r²SCAN run on Sr3Cr2W2O12 in R-3m finished: volume = 12.3 Å³/atom
the learned potential PET-MAD, at its own relaxed structure and not DFT's run on CaO7H12 in P1 finished: volume in a learned potential, at its own relaxed structure = 8.65 Å³ per atom, formation energy in a learned potential, at its own relaxed structures = -1.264 eV per atom, energy above rivals in a learned potential, at its own relaxed structures = 26 meV per atom
r²SCAN run on CuInSiS4 in I-4 finished: bulk modulus = 47 GPa
r2SCAN+rVV10 run on Cs3TlV2O6F2 in P-3m1 finished: lowest optical vibration at Γ = -24 cm⁻¹, highest vibration at Γ, without the longitudinal shift = 914 cm⁻¹
PBE run on Eu2Os3B5 in C2 finished: volume = 14.4 Å³/atom; vs expt.: volume = 14.34 Å³/atom (diffraction)
PET-MAD, harmonic (on a structure that the potential relaxed and DFT didn't) run on LiOH·H2O in Cm finished: lowest optical phonon at Γ (negative if imaginary) by a learned potential = 157 cm⁻¹, highest phonon at Γ without the LO shift by a learned potential = 3667 cm⁻¹, lowest phonon among the waves that double the cell (negative if imaginary) by a learned potential = 73 cm⁻¹, most imaginary phonon (negative, or 0 if there is none) by a learned potential = 0 cm⁻¹, top of the phonon spectrum by a learned potential = 3683 cm⁻¹, mean phonon frequency by a learned potential = 1012 cm⁻¹; vs expt.: LiH3O2 (C2/m): highest zone-centre phonon = 3570 cm⁻¹ (diffuse-reflectance infrared spectroscopy)
r²SCAN run on V4Al in I4/mmm, no spin finished: bulk modulus = 173 GPa
r2SCAN+U run on BaNiSiO4 in Pna21 finished: density = 4.75 g/cm³, energy above competing phases = 57 meV/atom
r2SCAN+rVV10 run on ordered Mg0.8Hg0.2S in P-3m1 finished: net magnetic moment = 0.00 μB/atom
PBE run on MgFe2 in Fd-3m finished: density = 5.52 g/cm³, energy above competing phases = 94 meV/atom, cohesive energy = 3.68 eV/atom, states at Fermi level = 1.10 per eV per atom
r²SCAN run on Mn3NiZnGa in P3m1 finished: volume = 13.7 Å³/atom
r²SCAN run on WMn2FeB4 in Pm finished: formation energy = -0.40 eV/atom
r²SCAN run on La2MnAl in Fm-3m finished: volume = 28.0 Å³/atom
PBE run on Eu2Nb5O9 in P4/mmm finished: formation energy = -2.51 eV/atom
r2SCAN+rVV10 run on AgRuF7 in P63mc finished: largest atomic moment = 1.55 μB, magnetisation = 0.00 T, lead of parallel spins over the best other order = -44 meV per magnetic atom
r2SCAN+rVV10 run on TlAgZr2Se5 in P21/m finished: volume = 27.1 Å³/atom